DFT results

GW (G0W0@PBE) predicts that orthorhombic ordered GeS<sub>0.5</sub>Se<sub>0.5</sub> (space group Pmn2<sub>1</sub>) (biaxially strained by +2.4% in the (010) plane, cell otherwise fixed) has a theoretical smallest direct gap of 1.565 eV. In the lab, unstrained GeS0.5Se0.5 (alloy, Pnma) shows a smallest direct gap of 1.38 eV (polarised absorption and photoreflectance). HSEsol gives rhombohedral ordered YSc<sub>0.5</sub>In<sub>0.5</sub>N<sub>2</sub> (space group R3m) (biaxially strained by -4.5% in the (0001) plane) a theoretical smallest direct gap of 2.041 eV. rSCAN gives RbCdI3 (space group P63mc) a theoretical smallest direct gap of 2.380 eV. DFT-PBEsol predicts that orthorhombic Ga<sub>5</sub>N<sub>2</sub>P<sub>3</sub> (space group Imm2) (remark: doubtful: the gap is so narrow that the bands may be crossed or inverted) has a theoretical smallest direct gap of 0.108 eV. DFT-PBEsol gives CuPt-type In<sub>0.5</sub>Ga<sub>0.5</sub>P (at 1 GPa) a theoretical smallest direct gap of 0.720 eV. As measured, In0.5Ga0.5P (CuPt-ordered, R3m) at ambient pressure has a band gap of 1.8 eV (298 K, spontaneously ordered sample, approximate value). HSE06@PBE predicts that MgCdSSe (space group Pmm2) has a theoretical smallest direct gap of 2.562 eV. HSE06@PBE predicts that triclinic TaNbSe<sub>5</sub> (space group P1) has a theoretical smallest direct gap of 0.990 eV. HSE06@PBE gives tetragonal ordered Ge<sub>0.125</sub>Si<sub>0.875</sub> (space group P-4m2) a theoretical smallest direct gap of 1.240 eV. DFT (LDA) predicts that rhombohedral GaAsP<sub>2</sub>Se<sub>6</sub> (space group R3) has a theoretical smallest direct gap of 0.686 eV. DFT (LDA) gives wurtzite aluminum monophosphide a theoretical smallest direct gap of 2.370 eV. In experiments on AlP (cubic, F-43m), the smallest direct gap is 3.6 eV (4.2 K, at Γ point). GLLB-SC gives a two-dimensional structure of MgSnS<sub>2</sub> (uniaxial Δa/a<sub>0</sub> = +4% at fixed transverse dimensions, with a the shortest lattice vector) a theoretical smallest direct gap of 3.019 eV. DFT (r2SCAN) gives tetragonal LiLaTi<sub>2</sub>O<sub>6</sub> (space group I-42m) (at 3 GPa) a theoretical smallest direct gap of 2.592 eV.